Q: What does DFT-r2SCAN give for tetragonal Au3 Mn4 Y1 (space group P4/mmm)?
A: The atomic volume is 17.5 Å^3/atom.

Task: estimate the DFT-r2SCAN result for monoclinic Ca1 O5 Ti2 (space group C2/m).
Answer: atomic volume 11.3 Å^3/atom

Task: estimate the DFT-r2SCAN result for KCu(CN)2 (space group C2/m).
Answer: atomic volume 20.7 Å^3/atom

Task: estimate the DFT-r2SCAN result for monoclinic Ca1 Cu2 Sn2 (space group C2/m).
Answer: atomic volume 21.1 Å^3/atom

Q: What does DFT-r2SCAN give for zeta-Mn2N (space group Pbcn)?
A: The atomic volume is 11.2 Å^3/atom.

Task: estimate the DFT-r2SCAN result for trigonal As6 Cu2 Li7 Lu3 (space group P31m).
Answer: atomic volume 16.3 Å^3/atom

Task: estimate the r²SCANh result for tetragonal Al1 N4 Nb1 Zn2 (space group I-4).
Answer: atomic volume 11.9 Å^3/atom

Task: estimate the DFT-r2SCAN result for orthorhombic Co1 Li1 O2 (space group Pna21).
Answer: atomic volume 10.7 Å^3/atom
In the lab, Co1 Li1 O2 (R-3m) shows a volume of 8.06 Å³/atom (diffraction).